DFT results

According to r2SCAN, quasi-harmonic to first order, Zr5C3N2 [R-3m] has a r2SCAN-calculated average linear thermal expansivity at T = 300 K of 6.2 ×10⁻⁶ K⁻¹, a mean αL (r²SCAN, 300–1000 K) of 7.3 ×10⁻⁶ K⁻¹, a r2SCAN Grüneisen parameter γ at 300 K of 1.76 and a thermal pressure coefficient αK_T at 300 K calculated with r²SCAN of 4.44 MPa/K.

At the GW (G0W0 from r2SCAN) level, PdGeS [Pca21] (start: r²SCAN) shows a calculated energy gap of 0.62 eV.

According to r2SCANh, Ag3CuS2 [I41/a] has an average volume per atom of 19.3 Å³ per atom. When Ag3CuS2 (I41/amd) is measured, the volume is 18.41 Å³/atom (diffraction).

According to r²SCAN, ZrTi6Sn4(02-21) [R-3m] has an Ead of H using r²SCAN of -1.30 eV, an E_ads of OH (r2SCAN) of -2.721 eV and a r2SCAN adsorption energy of H relative to that of OH of 1.42 eV.

At the r2SCAN+rVV10 level, K8Pb3HgCl16 [C2/m] shows an average volume per atom of 30.0 Å³ per atom.

At the r2SCAN+rVV10 level, CdPo [F-43m] shows a shear modulus of 11 GPa and an E of 30 GPa.

According to r²SCAN, MnAs3 [Im-3] has a lowest antisite pair formation energy of 1.80 eV.

At the r2SCAN+rVV10 level, Y3GaO6(1 1 0) [Cmc21] shows an ionization energy of 5.63 eV.

At the HSE level, Rb5YO4 [Pmmn] shows a calculated lowest direct bandgap of 3.11 eV and a calculated E_gap with SO coupling of 3.11 eV.

According to r²SCAN, HfCrSi [Pnma] (non-spin-polarized) has a ΔEf of -0.54 eV atom⁻¹.

According to r2SCAN+U ΔSCF, scaled to measurement, N-melilite (Y2Si3O3N4) has an estimated lowest 4f→5d absorption energy of Ce³⁺ of 2.82 eV.

At the r²SCAN level, ScW2(3 3 1) [Fd-3m] shows a work function Φ of 3.57 eV.

At the HSE level, BaLaCuSe3 [Pnma] shows a calculated energy gap of 1.98 eV.

At the r²SCAN level, Ti3ZnN [Cmcm] (remark: −2.65 eV on another face) shows an Ead of F using r²SCAN of -2.26 eV.

According to r2SCAN+rVV10, NH4PbCl3 [Pna21] (non-spin-polarized) has an average volume per atom of 16.3 Å³ per atom.

According to r²SCAN, HfZr2Si2(0 0 1) [P4/mbm] (remark: on the Zr side of (001), C next to Zr, H to Hf and Zr) has an energy of dissociatively adsorbed CH4 with adjacent fragments, using the r²SCAN functional of -1.39 eV.

According to r2SCAN, against HSE06's band edges, a substitutional vanadium impurity at the Hf site in Hf3O3N2 [Cmcm] has a donor depth below Ec of 2.85 eV and a defect acceptor level above the valence band edge of 2.42 eV.

At the the study of a defect (r2SCAN, against HSE06's band edges) level, interstitial Ni (Ni(i)) in Cd3ZnTe4 [I-42m] shows a defect formation energy E_f (EF at midgap, most favorable chemical potentials) of 1.64 eV and an interstitial E_f at EF = Eg/2 (elemental chemical potential) of 1.64 eV.

According to r²SCAN, the (10-12) surface of LuCu2Ga [P63/mmc] has a surface energy per unit area of 1.52 J/m^2.

At the RPBE level, the (1 0 0) facet of gersdorffite (nickel sulfarsenide) [P213] (slab: large) shows an Ead of H using RPBE of 0.196 eV, a *CO adsorption energy ΔE from RPBE of -0.35 eV and a DFT-RPBE adsorption energy of atomic hydrogen minus that of CO of 0.54 eV.

According to the study of adsorption in HSE06+D4 (starting from r2SCAN's structures), 211 MAX phase vanadium aluminum carbide(0001) has a HSE06-D4 Ead of H of -1.34 eV.

At the a learned potential (on structures that it relaxed and DFT didn't) level, Ga4V2O9 [C2/m] (ion: H, by: interstitial, directions: 1) shows a MLIP migration barrier of interstitial H along the lowest-energy path of 0.462 eV.

At the r2SCAN+rVV10 level, HgBeSe2(1 0 0) [P-4m2] shows a surface energy per unit area of 0.43 J/m^2.

According to r2SCAN+D4, CuTa2S4 [P3m1] has an average volume per atom of 17.7 Å³ per atom.

According to r²SCAN, In2Te2S [Imm2] has a magnetic moment per atom of 0.00 Bohr magnetons per atom.

At the r²SCAN level, Ba2MgAsP(1 0 -1) [C2/m] shows a surface energy per unit area of 0.61 J/m^2.

At the r²SCAN level, the (130) surface of Ca2BiO2(AsO4) [Cmc21] shows an E_ads of H2O (this calculation's functional) of -1.02 eV.

At the a photovoltaic cell's simulation (drift-diffusion, with HSE06's gap and AMSET on r2SCAN's bands) level, CdInAsS [Pca21] (light: sun, lifetime: 1, gap: HSE06, bands: semilocal) shows a solar cell efficiency of 16.4 %, an open-circuit photovoltage under sunlight of 0.60 V, an Isc per watt of incident sunlight of 369 mA/W and a solar cell fill factor in sunlight of 74 %.

According to r²SCAN, beta-gallium(III) oxide [C2/m] has a calculated derivative of the energy gap with respect to ln V of -8.12 eV, a pressure derivative of the band gap of 44.8 meV per GPa and a calculated dE_g^dir/d ln V of -8.30 eV.

At the r²SCAN level, CsCl-type GdZn(1 1 1) shows a work function Φ of 3.29 eV.

According to the study of adsorption in HSE06+D4 (starting from r2SCAN's structures), the (001) surface of La2SnO [P4/nmm] has an energy of adsorption of CO from the D4-corrected HSE06 hybrid functional of -0.61 eV.

According to r²SCAN, Cr3Si [Pm-3n] has a shear modulus of 160 GPa and an E of 353 GPa. In experiments on it, the shear modulus is 137 GPa and the Young's modulus is 350 GPa.